Compound; Symmetry; System; Functional; Remark; Aggregate compressional wave velocity V_P [km/s]; Polycrystalline transverse sound velocity [km/s]; Debye characteristic temperature from elastic data [K]; measured
bcc W; -; -; MACE-MPA-0 (machine-learned potential); -; 5.462; 2.812; 372.0; longitudinal speed of sound 5221 m/s (293 K, annealed), transverse speed of sound 2.89 km/s (polycrystal, 295 K), Debye temperature 400 K (bcc)
rock-salt CsI; -; -; r2SCAN meta-GGA; doubtful; 2.050; 1.093; 93.30; "CsI (CsCl type, Pm-3m): longitudinal speed of sound 2.225 km/s (286 K, Hill average of single-crystal elastic constants, ultrasonic pulse), transverse speed of sound 1.276 km/s (286 K, Hill average of single-crystal elastic constants, ultrasonic pulse); CsI (Pm-3m): Debye temperature 124 K (single crystal, calorimetric, specific heat at 1.7-20 K)"
ZrPtGe; F-43m, no. 216; -; PET-OMat-S (machine-learned potential); -; 4.671; 2.392; 294.4; -
CsSnI3; Pm-3m, no. 221; on the lattice of CsSnBr3; vdW-DF-cx; -; 3.331; 1.617; 158.4; -
CaSb2O6; Fm-3m, no. 225; -; SevenNet-0 (machine-learned potential); -; 7.610; 4.445; 614.9; -
SnGeSi4N8; Pm, no. 6; -; GFN1-xTB (tight binding); -; 7.384; 4.016; 584.8; -
ordered Sn0.625Si0.375; P-43m, no. 215; on the lattice of Sn5Ge3; MACE-MPA-0 (machine-learned potential); -; 3.774; 1.995; 212.7; -
MgZnAl4O8; F-43m, no. 216; -; rigid-ion Morse (force field); -; 8.946; 4.502; 713.2; -